DFT results

VCl3 (space group R-3)
functional: PBEsol
cell parameter a: 5.910 Å
unit-cell edge length c: 18.305 Å
measured: a = 6.045 Å (FeCl3 type, X-ray powder diffraction)

orthorhombic molybdenum trioxide
functional: LAK
remark: without LO-TO splitting
maximum zone-center phonon frequency (no LO-TO splitting): 1050 cm⁻¹
measured: highest zone-centre phonon 996 cm⁻¹ (orthorhombic alpha, 300 K, micro-Raman)

fluorite terbium dioxide (space group Fm-3m), explicit 4f valence electrons
functional: r2SCANh
cell volume per atom: 12 Å^3/atom
measured: volume 11.85 Å³/atom (diffraction)

chalcopyrite copper indium diselenide (space group I-42d), geometry optimized with r2SCAN
functional: HSE06 with spin-orbit coupling
calculated band gap: 0.7 eV
measured: band gap 1.0 eV (chalcopyrite, 298 K)

hcp terbium (space group P6_3/mmc)
functional: MS2
isotropic modulus of rigidity: 25.4 GPa
aggregate Young's modulus: 63.2 GPa
Poisson's ratio of a randomly oriented polycrystal: 0.243
elastic stiffness constant C11: 73.1 GPa
elastic stiffness constant C12: 20.5 GPa
elastic stiffness constant C13: 24.0 GPa
measured: shear modulus 22.8 GPa (hcp), Young's modulus 55.7 GPa (CRC handbook value), Poisson's ratio 0.26 (hcp), C11 69.24 GPa (α, close-packed hexagonal, single crystal, 300 K), C12 24.32 GPa (single crystal, 295 K, ultrasonic pulse superposition), C13 21.79 GPa (α, close-packed hexagonal, single crystal, 300 K)

CuAs2O4 (space group P42/mbc)
functional: PBE+D3, Reuss's bound, as under hydrostatic pressure
bulk modulus B: 27 GPa

cesium lithium sulfate (CsLiSO4) (space group Pnma)
functional: PBE0
calculated band gap: 7.8 eV

monoclinic CuMnO2
functional: vdW-DF-cx
m_spin(Mn): 3.08 μ_B
measured: ordered moment 3.03 μB (for Mn, roughly, at 4 K, by neutron diffraction, on a powder)

MoPt2-type VPt2
functional: HSE06, corrected for spin-orbit coupling
ΔHf: -0.7 eV per atom
measured: formation enthalpy -111.6 kJ/mol (direct synthesis calorimetry at 1473 K)

brucite (magnesium hydroxide)
functional: LAK
calculated band gap: 5.2 eV

calcite-type vanadium borate (space group R-3c)
functional: optB86b-vdW
magnetic moment: 0.4 μB per atom
measured: net moment 0.362 μB/atom (from static magnetisation)

mercuric sulfate (HgSO4) (space group Pmn2_1)
functional: HSE06
cell parameter a: 6.553 Å
length of lattice vector b: 4.888 Å
unit-cell edge length c: 4.933 Å
measured: a = 6.572, b = 4.778, c = 4.812 Å (diffraction, on the paper's own axes)

PdSn2 (space group I41/acd)
functional: rVV10
ΔHf: -0.3 eV per atom
measured: formation enthalpy -150 kJ/mol, or -0.518 eV per atom (at 300 K, by direct drop calorimetry)

Ba4Ge3S9Cl2 (space group P63), on the r2SCAN+rVV10 structure
functional: G0W0@r2SCAN
calculated band gap: 4.5 eV
measured: band gap 2.91 eV (hexagonal)

orthoferrite ytterbium ferrite (space group Pnma)
functional: revPBE+D3
cell parameter a: 5.459 Å
length of lattice vector b: 7.444 Å
unit-cell edge length c: 5.215 Å
measured: a = 5.557, b = 7.57, c = 5.231 Å (powder XRD, on the paper's own axes)

brownmillerite-type Sr2Co2O5 (space group Ima2)
functional: r2SCAN
cell volume per atom: 13 Å^3/atom
measured: volume 13.36 Å³/atom (diffraction)

lanthanum oxybromide (LaOBr) (space group P4/nmm)
functional: SCAN
calculated direct band gap: 4.34 eV
measured: band gap 5.35 eV (powder, diffuse reflectance)

Ca4PrO(BO3)3 (space group Cm)
functional: r2SCAN0
remark: 4f levels left out
calculated band gap: 7.2 eV

CsSnI3 (space group Pnma), on the r2SCAN+rVV10 structure
functional: r2SCANh
remark: it relaxed far from the starting structure
calculated band gap: 1.2 eV

trigonal selenium
functional: r2SCAN+D3
remark: of the electrons alone, at long wavelengths
index of refraction: 3.20
Δn: 0.766
measured: refractive index 2.79 (trigonal, single crystal, at 1060 nm, least principal value), size of the birefringence 1.04 (trigonal)

alpha-ThSi2-type lanthanum disilicide
functional: r2SCAN
cell parameter a: 4.389 Å
unit-cell edge length c: 13.621 Å
measured: a = 4.31 Å

thorianite (thorium dioxide)
functional: PBE
ΔHf: -3.9 eV per atom
measured: formation enthalpy -293.2 kcal/mol (face-centered cubic, 298 K)

1:2 ordered perovskite barium magnesium tantalate, geometry optimized with r2SCAN
functional: G0W0@r2SCAN
calculated direct band gap: 5.69 eV

Cu2 O2 Sr1 (space group I4_1/amd)
functional: PBE0
calculated band gap: 3.9 eV
measured: band gap 3.3 eV (298 K)